Task: estimate the DFT-PBEsol result for ordered Ge₀.₃₇₅Si₀.₆₂₅ [P3m1, #156].
Answer: lattice constant a 3.893 angstrom, c lattice constant 12.85 angstrom, volumetric mass density 3.528 g/cm^3, average distance from each atom to its closest neighbor 2.384 angstrom, minimum distance from Si to its nearest neighbors 2.367 angstrom and maximum first-shell Si–neighbour separation r_max 2.421 angstrom

Task: estimate the DFT-PBEsol result for Pb₂TiHfO₆ [P4/mmm, #123].
Answer: conduction-band effective mass 0.26 m₀

Task: estimate the DFT-PBE result for YSr₂TaO₆ [P4/mmm, #123] (at 12 GPa).
Answer: volume 13.8 Å³ per atom
In the lab, YSr2TaO6 (P21/c) at ambient pressure shows a volume of 14.04 Å³/atom (293 K, diffraction).

Task: estimate the HSEsol result for YAlSi₂O₇ [C2, #5].
Answer: calculated VBM–CBM gap 6.63 eV

Task: estimate the GW (G0W0@PBE) result for Ge₂ZrTiO₆ [Fm-3m, #225].
Answer: calculated smallest valence-to-conduction band gap at the same k-point 1.728 eV

Q: What does PET-OMAD-S (machine-learned potential) give for Nb₂Mo₂Se₅S [Pm, #6]?
A: The volume is 18.5 Å³ per atom.

Task: estimate the DFT-PBE result for Hf₂ZrNbO₈ [C222, #21].
Answer: ΔHf -3.24 eV/atom

Q: What does rev-vdW-DF2 give for boron monophosphide [P-6m2, #187]?
A: The bulk modulus is 71 GPa.
Measurements on BP (cubic, F-43m) find a bulk modulus of 165 GPa.

Task: estimate the MACE-MPA-0 (machine-learned potential) result for ordered Ge₀.₂₅Si₀.₇₅ [P-4m2, #115] ((100) biaxial strain, ε = +1.5%) (remark: without LO-TO splitting).
Answer: ω_max(Γ) 387 cm⁻¹
In experiments on Ge0.25Si0.75 (diamond-type random alloy, Fd-3m), the highest zone-centre phonon is 502 cm⁻¹ (film, 300 K, Raman scattering).

Task: estimate the DFT-PBEsol result for a 2D form of ZrTiS₂Se₂ (uniaxially strained in-plane by +2%, normal to a shortest lattice vector, remaining dimensions unchanged).
Answer: calculated VBM–CBM gap 0.00 eV

Task: estimate the HSE06@PBE result for SnSi5Ge6 [Cm] (-1.2% uniaxial strain along [100]).
Answer: calculated VBM–CBM gap 0.79 eV

Q: What does PBE0 give for tetragonal plumbous oxide?
A: The calculated VBM–CBM gap is 3.11 eV.
Experiment gives it a band gap of 1.9 eV (litharge (α, tetragonal)).